First-principles data

* tetragonal Ca3Hg2Pd2Pr in P4/mmm, tetragonal: DFT-r2SCAN ΔEf -0.62 eV/atom
* orthorhombic BeH3K in Immm, orthorhombic: DFT-r2SCAN calculated electronic band gap 4.78 eV
* monoclinic Cl9H3Sb4 in Pm, monoclinic: r2SCAN+D4 crystal density 3.20 g cm⁻³, energy relative to competing phases 76 meV/atom
* tetragonal CrKMnTe2 in I-4m2, tetragonal: r2SCAN+rVV10 crystal density 4.75 g cm⁻³, energy relative to competing phases 24 meV/atom, energy of cohesion 3.35 eV/atom
* 3R-zinc indium sulfide: DFT-HSE06 calculated minimum vertical gap between the valence and conduction bands 1.10 eV; vs measured: band gap 2.99 eV (single crystal, 91 K, optical absorption)
* orthorhombic BaLu2NiO5 in Pnma, orthorhombic: r2SCAN+U largest atomic magnetic moment 1.61 Bohr magnetons, magnetic polarization J 0.00 T, energy of the lowest non-ferromagnetic order relative to the ferromagnetic state -2 meV per magnetic atom
* tetragonal FePt2Zn in I4/mmm, tetragonal: DFT-r2SCAN ΔEf -0.49 eV/atom
* monoclinic BrF2OPa in C2/m, monoclinic: r2SCAN+rVV10 ΔEf -3.38 eV/atom